We ran DFT-HSE06 on intermetallic Ag4Co in Ibam (uniaxial [100] strain of -0.75%) and found that its calculated band gap is 0.00 eV. When Fe4Co3PdB4 in Amm2 (+1.8% shear strain between [100] and [010]) is calculated with PET-OMat-S (machine-learned potential), the strain energy is 0.938 meV per atom and the σ_shear is 1.796 GPa. When yttrium silicide (Y5Si3) in P63/mcm is calculated with DFT-PBEsol, the atomic volume is 23.8 Å³/atom. When intermetallic SrCa3Au4 in P3m1 is calculated with DFT-PBEsol (remark: without LO-TO splitting), the ω_max(Γ) is 218 1/cm. When SrW2S6 in C2/m is calculated with r2SCAN-L, the atomic volume is 23.8 Å³/atom. As measured, PbS (Fm-3m) at ambient pressure has a hole mass of 0.1 m_e (approximate). When lead sulphide in Cmcm (pressurized to 4 GPa) is calculated with rev-vdW-DF2, the directional harmonic mean hole mass ⟨1/mh*⟩⁻¹ is 0.178 m_0 and the median optical transition energy E_med is 2.958 eV. We ran rev-vdW-DF2 on V3SSe5 in Cm and found that its electronic density of states near the Fermi level (within about 0.2 eV) is 0.508 states/eV per atom, its spin polarization near EF is -38.10 % and its largest on-site spin moment is 0.823 Bohr magnetons. We ran DFT-PBEsol on samarium silver germanide (SmAg2Ge2) in I4/mmm (ε_biax = -2% in the (001) plane) and found that its atomic volume is 19.4 Å³/atom. We ran DFT-HSE06 on Hf3TiO8 in R-3m (at 8 GPa) and found that its volume change is -2.674 %. Measurements on Ni2CuAl (alloy, Pm-3m) find a formation enthalpy of -155.6 kJ/mol (high-temperature direct reaction calorimetry). When Ni2CuAl in P2/m is calculated with DFT-r2SCAN, the formation energy from the elements is -0.25 eV per atom. In the lab, unstrained Ge (Fd-3m) shows a volume of 22.63 Å³/atom (diffraction). When 2H-germanium (ε_biax = +3% in the (11-20) plane) is calculated with DFT-PBEsol, the atomic volume is 23.9 Å³/atom. When cadmium hafnate in R-3 is calculated with DFT-HSE06, the calculated band gap is 4.65 eV. We ran DFT-HSE06 on magnesium mercury zinc sulfide (Mg2HgZnS4) in Cm (ε_biax = +3% in the (010) plane) and found that its calculated band gap is 2.15 eV. When strontium magnesium phosphide (SrMg5P4) in P-3m1 ([11-20], [0001] shear strain component = +1.5%) is calculated with DFT-PBEsol, the strain energy is 0.564 meV per atom and the σ_shear is 0.575 GPa. When intermetallic Ru3Mo3Ni2 in P4mm is calculated with DFT-HSE06, the elastic constant C33 is 418.4 GPa, the elastic constant C44 is 160.9 GPa, the Poisson's ratio (Voigt–Reuss–Hill average) is 0.287, the aggregate compressional wave velocity VP is 6.469 km/s, the transverse wave speed cT in a polycrystalline solid is 3.537 km/s and the elastic Debye temperature θD is 494.4 K. When KBrCl6 in C2/m ([100], [010] shear strain component = +3%) is calculated with DFT-HSE06 (remark: doubtful: the step to a band edge, which was taken from another method's bands, may not hold here), the calculated smallest direct gap is 3.124 eV. We ran DFT (LDA) on vanadium titanium niobium sulfide (VTiNbS6) in Cm (uniaxial [010] strain of -2.25%) and found that its magnetization M is 0.00 Bohr magnetons per atom. We ran DFT-PBEsol on intermetallic ScOs2 in Fd-3m (using the NpOs2 cell parameters) and found that its bulk modulus B0 is 199 GPa. When barium strontium ruthenium oxide (Ba2SrRu3O9) in R-3m (pressurized to 3 GPa) is calculated with DFT-PBEsol, the electronic density of states near the Fermi level (within about 0.4 eV) is 0.582 states/eV per atom. We ran DFT-HSE06 on an atomically thin sheet of In2TeSe (remark: doubtful) and found that its CBM depth below vacuum is 4.28 eV. When Sn3ZrS3Se5 in P3m1 is calculated with rev-vdW-DF2, the formation energy from the elements is -0.67 eV per atom. We ran DFT-r2SCAN on gallium aluminum antimonide (GaAlSb2) in Cm and found that its calculated smallest direct gap is 0.723 eV. We ran BEEF-vdW on indium tungsten bromide (In2WBr6) in Fm-3m and found that its lowest ω_opt(Γ) (< 0 if imaginary) is -28.24 1/cm. We ran AM05 on intermetallic Co3Zn4 in R-3m and found that its magnetization M is 0.53 Bohr magnetons per atom.